First-principles data

Task: estimate the DFT (r2SCAN) result for Tc3N (space group P-3m1).
Answer: D_calc 10.70 g/cm³, formation energy ΔEcp relative to the most competing phases 22 meV per atom, atomization energy per atom 6.07 eV atom⁻¹ and D(EF) 0.57 per eV per atom

Q: What does r2SCAN with the gap of HSE06, with independent particles give for monoclinic ordered Cs2Mg0.5Zn2.5Te4 (space group C2)?
A: The thin-film extinction coefficient (k) at λ = 248 nm is 1.64 and the film refractive index at 248 nm is 2.75.

Q: What does DFT (r2SCAN) give for LiAgPb (space group P63/mmc)?
A: The formation energy per atom is -0.15 eV atom⁻¹.

Task: estimate the DFT (r2SCAN) result for orthorhombic Fe3O5 (space group Ima2).
Answer: formation energy per atom -1.45 eV atom⁻¹

Q: What does DFT (r2SCAN) give for rhombohedral ScGaO3 (space group R3c)?
A: The static dielectric constant is 17.0.

Q: What does G0W0 with spin-orbit coupling give for rhombohedral ZnSi2Te (space group R3m)?
A: The calculated Eg is 1.06 eV.

Q: What does hybrid DFT (HSE06) give for Th3P4-type Th3Sb4?
A: The magnetization M is 0.00 μB/atom.

Q: What does hybrid DFT (HSE06) give for trigonal NaLuF4 (space group P3) (temperature: 300)?
A: The highest principal lattice thermal conductivity at 300 K from the Peierls–Boltzmann equation with the HSE06 hybrid functional is 2.15 W/m-K, the direction-averaged LTC in the isotopically pure limit at 300 K (phonon BTE at the HSE06 level) is 1.98 W/m-K, the fraction of the scattering of heat-carrying phonons arising from four-phonon (4ph) processes in an HSE06 Boltzmann transport calculation at 300 K is 6.0 %, the Λ50 at 300 K (phonon BTE, HSE06) is 13.5 nm, the a-axis lattice thermal conductivity at 300 K (BTE, HSE06) is 1.90 W/m-K and the lattice contribution to the thermal conductivity along b at 300 K (Boltzmann transport, HSE06 hybrid functional) is 1.90 W/m-K.

Task: estimate the r2SCAN+D4 result for orthorhombic SeCl2 (space group P212121).
Answer: incompressibility 9 GPa

Q: What does DFT (r2SCAN) give for Nb2V4Si5 (space group Ibam)?
A: The volume per atom is 13.6 A^3/atom.

Task: estimate the DFT (r2SCAN) result for Hf4CN3 (space group R-3m).
Answer: volume per atom 11.8 A^3/atom

Task: estimate the DFT (PBEsol) result for tetragonal ordered Hf0.5Zr0.5Al3 (space group I4mm).
Answer: elastic shear modulus 87 GPa and Young's modulus 207 GPa

Task: estimate the Boltzmann equation in r2SCAN result for MnPt3O8 (space group R-3m) (temperature: 300) (remark: without scattering by spins).
Answer: lattice thermal conductivity (κxx + κyy + κzz)/3 at 300 K in r2SCAN 75.9 W/m-K, lattice contribution to the thermal conductivity along the least conducting axis at 300 K, calculated by solving the BTE with the r²SCAN functional 56.87 W/m-K and κL anisotropy (max/min) at 300 K from the r²SCAN phonon BTE 1.50

Task: estimate the derived from AMSET without the carriers' screening of phonons (r2SCAN's bands fitted to HSE06's, with spin-orbit coupling), and from the phonons' Boltzmann equation (r2SCAN+rVV10) result for La2YAlTe6 (space group Cmc21) (temperature: 300).
Answer: figure of merit zT at 900 K and optimal hole doping, with κl scaled from its 300 K value 0.8

Q: What does r2SCAN+rVV10 give for tetragonal CdBe4Te5(100) surface (space group P-4m2)?
A: The specific surface energy is 0.50 J/m2.

Task: estimate the hybrid DFT (HSE06) result for monoclinic NaAuO2 (space group C2/m).
Answer: calculated minimum direct band gap 3.40 eV

Task: estimate the r2SCANh result for monoclinic MgGa(CN2)2(OH) (space group Cc).
Answer: high-frequency dielectric constant 3.42, lowest zone-centre optical mode frequency 51 1/cm and wavenumber of the highest vibrational mode at the Brillouin zone center with TO–LO splitting 3772 1/cm

Q: What does hybrid DFT (HSE06) give for orthorhombic Ac2Ti2O7 (space group Imma)?
A: The calculated minimum direct band gap is 4.17 eV.

Task: estimate the r2SCAN+rVV10 result for cubic VRhGe (space group F-43m) (temperature: 300, grain: 20).
Answer: c-axis phonon thermal conductivity κph at T = 300 K (Boltzmann transport equation, r²SCAN meta-GGA) 29.79 W/m-K

Q: What does DFT (r2SCAN) give for hexagonal IrSn (space group P-62m)?
A: The D_calc is 12.99 g/cm³, the formation energy ΔEcp relative to the most competing phases is 16 meV per atom, the atomization energy per atom is 5.43 eV atom⁻¹ and the D(EF) is 0.19 per eV per atom.

Task: estimate the hybrid DFT (HSE06) result for hexagonal CrB2P4 (space group P63/mmc).
Answer: magnetization M 0.00 μB/atom

Task: estimate the DFT (r2SCAN) result for orthorhombic NdRhSe3 (space group Cmcm) (remark: 4f moments left out).
Answer: magnetization M 0.00 μB/atom

Task: estimate the r2SCAN+U result for tetragonal TaMoO4 (space group I41md).
Answer: calculated minimum direct band gap 2.29 eV and calculated electronic band gap Eg with SOC included 2.17 eV

Q: What does r2SCAN+rVV10 give for tetragonal Lu2PSe (space group I41/amd)?
A: The formation energy per atom is -1.91 eV atom⁻¹.

Task: estimate the anisotropic Eliashberg theory in r2SCAN result for Nb4MoGaAl2 (space group I4/mcm) (spin-orbit: if heavy).
Answer: anisotropic Migdal–Eliashberg critical temperature Tc (r²SCAN, SOC-corrected where applicable) 8.7 K

Q: What does DFT (r2SCAN) give for orthorhombic KSbO3 (space group Cmcm)?
A: The volume per atom is 13.6 A^3/atom.
Experimentally, KSbO3 (R-3) has a volume of 15.11 Å³/atom (diffraction).

Q: What does DFT (r2SCAN) give for Cu3TaTe3Se (space group R3m)?
A: The volume per atom is 25.6 A^3/atom.

Task: estimate the r2SCAN+rVV10 result for rhombohedral AgNbO3 (space group R3c).
Answer: calculated Eg 2.28 eV
As measured, AgNbO3 (phase not stated) has a band gap of 2.9 eV.

Task: estimate the DFT (r2SCAN) result for LiGeS2 (space group R-3m).
Answer: magnetization M 0.00 μB/atom

Q: What does DFT (r2SCAN) give for monoclinic Ti2NbWC4 (space group P2/m)?
A: The elastic shear modulus is 215 GPa and the Young's modulus is 522 GPa.

Q: What does hybrid DFT (HSE06) give for MoGeSi (space group P3212)?
A: The calculated Eg is 0.50 eV.

Q: What does HSE06, on the structure from r2SCAN+D4 give for rhombohedral PtSe2 (space group R-3m)?
A: The electronic contribution to the relative permittivity at the HSE06 level is 11.02.